## Sb8Se6TeS5, nanosheet
PBE results
E_vac − E_CBM: 4.55 eV

## Pt5InP in P4/mmm, no. 123, neutral vacancy on the Pt sublattice (12-fold site), 28-atom cell, from the pure elements
PBEsol results
formation energy E_f: 0.73 eV

## rock-salt potassium hydride, (001) face, 11.2 Å film
revPBE results
valence band maximum below the vacuum level: 3.73 eV

## Nb2CN in Pmmn, no. 59, (010) face, 6.6 Å film
PET-OMAD-S (machine-learned potential) results
surface energy γ: 1.34 J/m2

## Fe2CoNiB2 in Fmm2
PET-OMat-S (machine-learned potential) results
Hill shear modulus: 114.3 GPa
modulus of elasticity (Hill average): 294.1 GPa
isotropic Poisson ratio (VRH): 0.286
polycrystalline longitudinal elastic wave velocity vl: 6.967 km s⁻¹
isotropic aggregate VS: 3.815 km s⁻¹
elastic-constant Debye temperature TD: 612.5 K

## NaLiCl2 in P4/mmm, no. 123, (110) face, 8.1 Å film
PBE results
E_vac − E_CBM: 1.39 eV

## Hf3CN2 in P-3m1, no. 164
PET-OMAD-S (machine-learned potential) results
Hill shear modulus: 164.6 GPa
modulus of elasticity (Hill average): 405.3 GPa
elastic tensor component C11: 461.4 GPa
elastic tensor component C12: 134.0 GPa
elastic tensor component C13: 161.8 GPa
elastic tensor component C33: 424.9 GPa

## In2GaAs2Sb in P3m1, no. 156, (11-20) face, 6.5 Å film
PBE+D4 results
theoretical bandgap: 0.35 eV

## VMoGe4 in P21/m, no. 11
PET-OMat-S (machine-learned potential) results
B0: 139 GPa

## Ga2SeS in P3m1, sheet, 3 layers
r²SCAN results
theoretical bandgap: 1.96 eV

## zinc-blende ZnSe in F-43m, no. 216, (110) face, 8.0 Å film
PBEsol results
valence band maximum below the vacuum level: 5.69 eV
observed: ionisation energy 6.82 eV ((110) face, photothreshold)

## wurtzite aluminium arsenide in P63mc, no. 186, (10-10) face, 10.4 Å film
revPBE results
valence band maximum below the vacuum level: 5.18 eV
observed: AlAs (F-43m): ionisation energy 6 eV

## paralaurionite (HPbOCl), nanosheet, 2 layers
PBE0@PBE results
theoretical direct band gap: 4.563 eV

## HfNbCrN3 in P3m1, (11-20) surface, 6.3 Å film
MACE-MPA-0 (machine-learned potential) results
surface energy γ: 2.09 J/m2

## HfZr3O8 in Pmm2, no. 25, neutral vacancy on the O sublattice (site 2 of 6), 24-atom cell, from the pure elements
PBE results
remark: doubtful: it includes the strain energy of another functional's geometry
formation energy E_f: 5.71 eV

## rosiaite-type strontium metaantimonate
PBE results
lattice parameter a: 5.367 angstrom
unit-cell edge length c: 5.457 angstrom
density: 5.211 g cm⁻³
average nearest-neighbour interatomic distance: 2.089 angstrom
shortest interatomic distance: 2.028 angstrom
observed: a = 5.272, c = 5.366 Å (294 K, diffraction)